CuSrH3 (space group Pm-3m) by PBEsol → V/N 10.2 Å³/atom
MgSnO2 (space group P4mm, tetragonal) by LDA → V/N 16.6 Å³/atom
GaIn3S6 (space group R3, rhombohedral), -1.5% biaxial strain in the (0001) plane by PBEsol → V/N 20.5 Å³/atom
rhombohedral AlBiO3 (space group R3c, rhombohedral) by PBEsol → V/N 11.0 Å³/atom
β-Zr, at 0.5 GPa by rSCAN → V/N 22.7 Å³/atom; vs experimental value: Zr (Im-3m) at ambient pressure: volume 23.72 Å³/atom (diffraction)
ZnCuNaO2 (space group I4mm, tetragonal), at 7.5 GPa by PET-OMAD-S (machine-learned potential) → V/N 11.3 Å³/atom
In7As6Sb (space group I-4m2, tetragonal) by LDA → V/N 28.5 Å³/atom
HfZnCu2S4 (space group I-4, tetragonal) by PET-OMAD-S (machine-learned potential) → V/N 19.2 Å³/atom